DFT results

A sheet of GeAsSe was studied in r2SCAN+rVV10 (remark: doubtful: it includes the strain energy of another functional's geometry), where its formation energy per atom equals -0.13 eV atom⁻¹.

hexagonal gallium(II) sulfide (No. 186) was studied in PBE+D3(BJ), where its D_calc equals 3.928 g/cc, its average nearest-neighbour interatomic distance equals 2.341 Å, its a-axis length equals 3.592 Å, its c equals 30.81 Å and its ⟨dNN⟩ (S site, 3-fold coordination) equals 2.341 Å. In experiments on GaS (hexagonal (lamellar), P63/mmc), the density is 3.86 g/cm³.

Within PBEsol, a sheet of ordered In0.5Ga0.5S (+1% biaxial strain in its plane) is found to have a calculated direct gap Eg,dir of 1.951 eV.

tetragonal CuZnO2 (No. 99) was studied in LDA (remark: doubtful: it relaxed to a cell whose proportions differ from the given one's by over 8%), where its formation energy per atom equals -0.97 eV atom⁻¹.

HfO2 (P42/nmc) (at 20 GPa) was studied in PBEsol, where its atomic volume equals 10.1 Å3/atom. In experiments on HfO2 (P21/c) at ambient pressure, the volume is 11.53 Å³/atom (diffraction).

Within rigid-ion Morse (force field), cubic Zr2SrBaO6 (No. 225) (at 4 GPa) is found to have an atomic volume of 14.3 Å3/atom.

Within LDA, Al2PAs (P3m1) is found to have a lowest Γ-point phonon frequency excluding acoustic modes (imaginary reported as negative) of 50.55 1/cm and a ⟨ε∞⟩ of 8.865.

tetragonal InScAl2N4 (No. 119) was studied in PBE, where its formation energy per atom equals -1.03 eV atom⁻¹.

Within RPBE, cubic InAg2Lu (No. 225) is found to have a DOS within ~0.2 eV of EF of 0.367 states/eV per atom and an average vF of 7.697 10⁵ m/s.

Mn (Im-3m) (at 6 GPa) was studied in PBEsol, where its atomic volume equals 10.3 Å3/atom. Measurements on Mn (I-43m) at ambient pressure find a volume of 12.20 Å³/atom (diffraction).

tetragonal Zr3NbO8 (No. 115) (at 3 GPa) was studied in PBEsol, where its a-axis length equals 3.559 Å, its c equals 10.16 Å, its D_calc equals 6.380 g/cc, its average nearest-neighbour interatomic distance equals 2.067 Å, its min. O–1NN distance equals 2.044 Å and its longest O–X distance (X = first-shell neighbor) equals 2.574 Å.

Within r2SCAN, SbNbO4 (Cmmm) is found to have an electron effective mass of 0.25 m_0.